Calculated properties

When a 2D sheet of Bi₂Sb₄Se₆Te₃ is calculated with RPBE, the enthalpy of formation is -0.2 eV per atom.
We ran DFT (PBE) on tetragonal ordered GaP₀.₂₅As₀.₇₅ (space group I4̄2m) and found that its calculated minimum vertical band gap is 0.495 eV. Experiment gives GaP0.25As0.75 (alloy, F-43m) a band gap of 1.72 eV (film, photoluminescence).
When FePdB2 (space group I-4m2) is calculated with DFT (PBEsol) (remark: doubtful: it includes the strain energy of another functional's geometry), the enthalpy of formation is -0.2 eV per atom.
We ran DFT (PBEsol) on K2NaBiF6 (space group P4/mmm) (at 3 GPa) and found that its calculated minimum vertical band gap is 3.155 eV.
When orthorhombic AlBN₂ (space group Pmm2) (P = 6 GPa) is calculated with GW (G0W0 from PBEsol), the calculated E_g is 3.8 eV.
We ran HSE06 hybrid DFT on hexagonal Y₅GaN₆ (space group P6̄m2) and found that its calculated minimum vertical band gap is 2.000 eV.
When tetragonal Pt₃Ni₃Sb₂ (space group P4̄m2) is calculated with DFT (PBE), the electronic density of states near the Fermi level (within about 0.2 eV) is 0.880 states/eV per atom.
We ran PBE0@PBE on cubic monocalcium silicate perovskite and found that its calculated E_g is 6.1 eV.
We ran PET-MAD-S 1.6 (machine-learned potential) on monoclinic HfMo₂N₃ (space group Cm) and found that its G_Hill is 151.1 GPa, its E_Hill is 381.8 GPa, its total energy with respect to the C2/m configuration with 33% unlike-atom pairs is -18.52 meV per atom, its Poisson's ratio from the Hill-averaged bulk and shear moduli is 0.264, its longitudinal sound speed in the polycrystalline material is 6.648 km/s and its shear sound speed (polycrystalline) is 3.768 km/s.
We ran DFT (PBEsol) on tetragonal Sn₂FeNbO₆ (space group P4/mmm) (P = 1.5 GPa) and found that its net magnetic moment μ is 0.3 μ_B/atom.
When B-tantalum(V) oxide (biaxial ε_∥ = +1.5%, (010) plane) is calculated with r2SCAN meta-GGA (remark: doubtful), the effective mass of electrons is 2.16 m0.
We ran r2SCAN meta-GGA on Ta6WGe7 (space group C2/m) and found that its electronic density of states near the Fermi level (within about 0.4 eV) is 0.522 states/eV per atom.
We ran Stillinger-Weber (force field) on monoclinic Cd₅HgSe₆ (space group Cm) (+2.4% [100] uniaxial strain, lateral dimensions fixed) and found that its energy relative to the unstrained structure is 4.521 meV per atom and its σ (uniaxial, tension positive) is 2.126 GPa.
We ran PET-MAD-S 1.6 (machine-learned potential) on tetragonal Ba₂PbNb₃O₉ (space group P4/mmm) (P = 5 GPa) and found that its V/N is 13 A^3/atom.
When LiBS2 (space group R3m) (at 4 GPa) is calculated with mBJ, the calculated minimum vertical band gap is 1.890 eV.
We ran PBE+U on TlNiO2 (space group P63/mmc) and found that its enthalpy of formation is -0.8 eV per atom.